Computed values

Formula	Symmetry	Case	experiment	Theory	Remark	Result
PtSeTe	P3m1	at 1.5 GPa	-	vdW-DF2	doubtful: it relaxed to a cell whose proportions differ from the given one's by over 8%	lowest Γ-point phonon frequency excluding acoustic modes (imaginary reported as negative) 110.3 cm-1
MgZnO2	R-3m	-	-	vdW-DF-cx	-	volume per atom 9.7 Å^3/atom
Mn-Ni compound MnNi	No. 166	-	MnNi (P4/mmm): volume = 11.89 Å³/atom (diffraction)	DFT (PBEsol)	doubtful	volume per atom 10.3 Å^3/atom
Pb4S2SeTe	No. 25	-	-	rev-vdW-DF2	-	formation enthalpy -0.49 eV per atom
InGaPAs	No. 25	-	-	MACE-MPA-0 (machine-learned potential)	without LO-TO splitting	highest phonon wavenumber at q = 0 (without LO–TO splitting) 309 cm-1
manganese sulfide MnS2	No. 227	ferromagnetic (001) planes stacked antiferromagnetically	-	r2SCAN+rVV10	doubtful: it includes the strain energy of another functional's geometry	energy referenced to the solution from a ferromagnetic initial guess 50.19 meV per Mn atom
GaBN2	No. 160	-	-	r2SCAN meta-GGA	-	m_e* 0.43 m_e
In6Al2N7As	No. 8	-	-	PET-OMAD-S (machine-learned potential)	-	volume per atom 15.4 Å^3/atom
WMoTe4	Pm	-	-	PBE+D3(BJ)	-	a 6.294 angstrom; unit cell dimension b 3.475 angstrom; lattice parameter c 13.31 angstrom; mass density 9.015 g/cm^3; ⟨d_NN⟩ 2.730 angstrom; lattice parameter β (conventional cell) 90.32 degrees
indium gallium aluminum phosphide In2GaAlP4	No. 8	keeping the In2GaAlAs4 lattice	unstrained Al0.25Ga0.25In0.5P (alloy, F-43m): band gap = 2.25 eV (disordered alloy, at direct-indirect crossover composition)	HSE06 hybrid DFT	-	calculated VBM–CBM gap 1.41 eV
NaGa4	I4/mmm	+0.5% uniaxial strain along [001]	-	AM05	-	lowest Γ-point phonon frequency excluding acoustic modes (imaginary reported as negative) 52.09 cm-1
MnAl2Te4	I-42m	+3.6% shear strain between [001] and [100]	-	DFT (PBE)	-	harmonic mean of the directional hole effective masses 0.712 m_e; highest spin moment of any atom 4.055 μ_B; total energy per atom referenced to zero strain 2.225 meV/atom; shear stress σ_s 0.622 GPa
GeSi5N8	No. 6	-	-	PBE+D3(BJ)	doubtful: it includes the strain energy of another functional's geometry	formation enthalpy -1.03 eV per atom
Sc-Fe-In-Al compound Sc4Fe2InAl	No. 47	+1.2% (010) biaxial strain	-	DFT (PBE)	-	longest Fe bond length in the first coordination shell 2.736 angstrom; strain component in the direction normal to (010) -0.779 %
Ge2SSe	-	2D form	-	HSE06@PBE	-	calculated direct gap E_g,dir 1.823 eV
LiSbO3	R-3	-	-	r2SCAN meta-GGA	-	m_e* 0.44 m_e
BiGe2SbS5	-	sheet	-	DFT (PBEsol)	-	calculated direct gap E_g,dir 0.683 eV
double perovskite Cs2NaBiI6	-	-1.5% (111) biaxial strain	-	HSE06@PBE	-	calculated VBM–CBM gap 2.96 eV
InGaPSb	Pmm2	-0.8% biaxial strain in the (001) plane	-	DFT (PBE)	-	a 4.220 angstrom; unit cell dimension b 4.278 angstrom; lattice parameter c 6.171 angstrom; mass density 5.027 g/cm^3; ⟨d_NN⟩ 2.550 angstrom; min. In–1NN distance 2.600 angstrom
ZrWS4	P-6m2	-	-	r2SCAN+rVV10	doubtful	N(E) within ~0.2 eV of E_F 0.167 states/eV per atom
rock-salt GaAs	No. 225	-	GaAs (F-43m): bulk modulus = 74.8 GPa (single crystal, 300 K, from single-crystal elastic constants)	PET-MAD-S 1.6 (machine-learned potential)	-	B_0 82 GPa
cadmium hafnium tin oxide Cd2HfSnO6	No. 87	-	-	DFT (PBE)	-	volume per atom 12.9 Å^3/atom
ReSeTe	-	2D form, keeping the WSeTe lattice	-	DFT (PBEsol)	-	⟨d_NN⟩ 2.563 angstrom; out-of-plane distance between the outermost atoms 3.656 angstrom; mean bond length between the Re site and its 6 nearest neighbours 2.623 angstrom
Bi	No. 51	initial space group P2/m	-	DFT (PBEsol)	doubtful	N(E) within ~0.2 eV of E_F 0.531 states/eV per atom
BaLaLi10	Pmmm	-	-	DFT (PBEsol)	-	calculated VBM–CBM gap 0.00 eV
rhenium nickel silicide ReNi2Si	No. 225	-	-	DFT (PBEsol)	-	mass density 11.64 g/cm^3; ⟨d_NN⟩ 2.486 angstrom; a 5.741 angstrom; mean bond length between the Re site and its 8 nearest neighbours 2.486 angstrom
Hf-Ag-Cd compound Hf2AgCd	No. 99	+3% (001) biaxial strain, out-of-plane dimension fixed	-	DFT (PBE)	-	⟨d_NN⟩ 3.037 angstrom; min. Ag–1NN distance 3.005 angstrom; longest Ag bond length in the first coordination shell 3.295 angstrom
scandium indium gallium nitride ScIn2GaN4	No. 8	-1.5% (001) biaxial strain	-	PW91	-	calculated direct gap E_g,dir 1.046 eV
wurtzite MgS	-	-	MgS (Fm-3m): highest zone-centre phonon = 240 cm⁻¹ (infrared spectroscopy)	r2SCAN+D3(BJ)-ATM	without LO-TO splitting	highest phonon wavenumber at q = 0 (without LO–TO splitting) 347 cm-1
YPbPI2	No. 187	at p = 6 GPa	-	r2SCAN+rVV10	-	volume per atom 34.6 Å^3/atom
Pd-Pt compound PdPt2	No. 164	-	-	r2SCAN meta-GGA	-	lowest Γ-point phonon frequency excluding acoustic modes (imaginary reported as negative) 67.00 cm-1
CdPtH6	R-3m	-	-	PBE+D3(BJ)	-	harmonic mean of the directional hole effective masses 1.138 m_e